Computed values

When AgAl$_{3}$ (space group Pmmm) is calculated with SCAN, the DOS near E$_{F}$ (about ±0.2 eV) is 0.315 states/eV per atom.
We ran GW (G0W0 from HSE06) on CsZn₂BO₃Cl₂ (space group R32) (-0.5% biaxial strain in the (0001) plane) and found that its theoretical band gap is 6.9 eV.
We ran DFT-PBEsol on TaPd$_{2}$P$_{2}$ (space group P$\bar{3}$m1) and found that its theoretical band gap is 0.0 eV.
We ran DFT (r2SCAN) on MoPt5 (space group Cmmm) (remark: without LO-TO splitting) and found that its maximum zone-center phonon frequency (no LO-TO splitting) is 194 cm⁻¹.
When GeTa$_{2}$C$_{2}$Sn (space group I$\bar{4}$m2) is calculated with DFT (LDA), the lowest ω$_{opt}$(Γ) (< 0 if imaginary) is -66.07 cm⁻¹.
When NiAu$_{4}$Ag (space group P4/mmm) (strained +3% in shear between [100] and [001]) is calculated with DFT (r2SCAN), the DOS near E$_{F}$ (about ±0.2 eV) is 0.446 states/eV per atom, the energy difference ΔE with respect to the unstrained lattice is 2.038 meV per atom and the τ$_{shear}$ is 1.398 GPa.
We ran DFT-PBEsol on Ca2SbI (space group R-3m) and found that its Debye characteristic temperature from elastic data is 204.1 K.
When TaCo (space group Pm$\bar{3}$m) (in the VCo lattice) is calculated with hybrid DFT (HSE06), the magnetic moment is 0.9 μB per atom.
We ran BEEF-vdW on MgPbCdSnTe$_{4}$ (space group P2/m) and found that its isotropic aggregate V$_{S}$ is 1.752 km s⁻¹ and its Debye characteristic temperature from elastic data is 183.5 K.
We ran Stillinger-Weber (force field) on Zn$_{7}$S$_{4}$Se$_{3}$ (space group R3m) and found that its mean atomic volume is 21 Å³ per atom.
When Tl$_{2}$FBr (space group R$\bar{3}$m) is calculated with DFT-PBEsol, the ε(0) is 34.
We ran optB88-vdW+U on Cu$_{2}$CdSiSSe$_{3}$ (space group Cm) (+1.6% [100] uniaxial strain) and found that its energy difference ΔE with respect to the unstrained lattice is 1.090 meV per atom and its uniaxial stress σ (positive in tension) is 1.002 GPa.
When MgTa2O6 (space group C2/m) is calculated with hybrid DFT (HSE06), the mean atomic volume is 12 Å³ per atom. When MgTa2O6 (P42/mnm) is measured, the volume is 11.38 Å³/atom (diffraction).
We ran DFT-PBEsol on ZrPdGe (space group P6$_{3}$mc) and found that its second-order elastic constant C$_{33}$ is 201.8 GPa, its second-order elastic constant C$_{44}$ is 74.92 GPa, its unscreened plasma energy averaged over polarisation directions is 2.351 eV, its intraband plasma energy for polarisation parallel to the basal plane is 2.531 eV, its Drude plasma energy ħω_p along the c axis is 1.941 eV and its bulk resistivity × MFP, directional mean is 36.36 10⁻¹⁶ Ω m².
When Rh2InSn (space group P4/mmm) is calculated with DFT (LDA), the mean atomic volume is 16 Å³ per atom.
When Y$_{2}$In$_{2}$GaN$_{5}$ (space group R$\bar{3}$m) is calculated with TASK, the hole effective mass m$_{h}$* harmonically averaged over directions is 0.683 m_0.